{"compound": "β-LiSn", "method": "optB88-vdW", "calculated band gap [eV]": 0.0, "experimental value": "LiSn (phase not stated): band gap = 0 eV (metallic, no gap)"}
{"compound": "orthorhombic Cs8AgAuBr6", "space_group": "Immm", "method": "DD-r²SCANH", "calculated band gap [eV]": 4.0}
{"compound": "monoclinic TiMoSe4", "space_group": "C2/m", "system": "2D form, number of layers: 1", "method": "HSE03", "calculated band gap [eV]": 0.0}
{"compound": "InGaAl4As6", "space_group": "Cm", "method": "DFT (r2SCAN)", "calculated band gap [eV]": 1.4}
{"compound": "orthorhombic VFe2Sn2Pb", "space_group": "Cmmm", "method": "DFT (r2SCAN)", "calculated band gap [eV]": 0.0}
{"compound": "rhombohedral Ta2Mo3 (0001)", "space_group": "R-3m", "system": "film thickness 18.5 Å", "method": "optB86b-vdW", "calculated band gap [eV]": 0.0}
{"compound": "orthorhombic Ta5Cr (100)", "space_group": "Cmmm", "system": "film thickness 9.2 Å", "method": "hybrid DFT (HSE06)", "calculated band gap [eV]": 0.0}
{"compound": "monoclinic BaHfWN4 (100)", "space_group": "P2_1/m", "system": "film thickness 10.8 Å", "method": "DFT (r2SCAN)", "calculated band gap [eV]": 1.7}
{"compound": "orthorhombic Pt5Zn2Al (100)", "space_group": "Pbam", "system": "film thickness 5.4 Å", "method": "hybrid DFT (HSE06)", "calculated band gap [eV]": 0.0}
{"compound": "WCo2Al", "space_group": "P4/mmm", "system": "(110) surface, 9.6 Å film", "method": "r²SCAN+rVV10", "calculated band gap [eV]": 0.0}
{"compound": "orthorhombic CdHg4SSe4 (100)", "space_group": "Imm2", "system": "film thickness 8.6 Å", "method": "optB88-vdW", "calculated band gap [eV]": 0.9}
{"compound": "Sr2Cu2Zn", "space_group": "Immm", "method": "DFT-LDA", "calculated band gap [eV]": 0.0}
{"compound": "monoclinic Na4NiPtSe4", "space_group": "Cm", "method": "hybrid DFT (HSE06)", "calculated band gap [eV]": 1.7}
{"compound": "orthorhombic Bi2Se2ICl", "space_group": "Pmn2_1", "method": "DFT-LDA", "calculated band gap [eV]": 1.3}
{"compound": "Hf2STe3", "space_group": "C2/m", "system": "sheet, 1 layer", "method": "r²SCAN+SOC", "calculated band gap [eV]": 0.0}
{"compound": "orthorhombic Ba2Cu2S3O", "space_group": "Fmmm", "method": "HSE12s", "calculated band gap [eV]": 0.0}
{"compound": "tetragonal Ti3Co5Al2 (110)", "space_group": "P4/mmm", "system": "film thickness 8.2 Å", "method": "DFT (PBEsol)", "calculated band gap [eV]": 0.0}
{"compound": "rock-salt potassium bromide (001)", "system": "film thickness 13.1 Å", "method": "evGW0@PBEsol", "remark": "doubtful", "calculated band gap [eV]": 7.6, "experimental value": "bulk KBr (Fm-3m): band gap = 7.4 eV"}
{"compound": "monoclinic Ta4MoRuC2N4", "space_group": "Cm", "method": "DFT (PBEsol)", "calculated band gap [eV]": 0.0}
{"compound": "cubic WFe3", "space_group": "Pm-3m", "method": "DFT-LDA", "calculated band gap [eV]": 0.0}
{"compound": "monoclinic La6PAs5 (010)", "space_group": "C2/m", "system": "film thickness 19.4 Å", "method": "hybrid DFT (HSE06)", "calculated band gap [eV]": 0.0}
{"compound": "orthorhombic Zr5In (100)", "space_group": "Cmmm", "system": "film thickness 8.8 Å", "method": "HSE12s", "calculated band gap [eV]": 0.0}
{"compound": "orthorhombic Ga2MnWO8 (010)", "space_group": "Cmmm", "system": "film thickness 10.0 Å", "method": "r²SCAN+rVV10", "calculated band gap [eV]": 1.0}
{"compound": "tetragonal cobalt digermanide (CoGe2)", "space_group": "I4/mcm", "system": "(101) slab, film thickness 5.6 Å", "method": "hybrid DFT (HSE06)", "calculated band gap [eV]": 0.0, "experimental value": "bulk CoGe2 (phase not stated): band gap = 0 eV (metallic, no gap)"}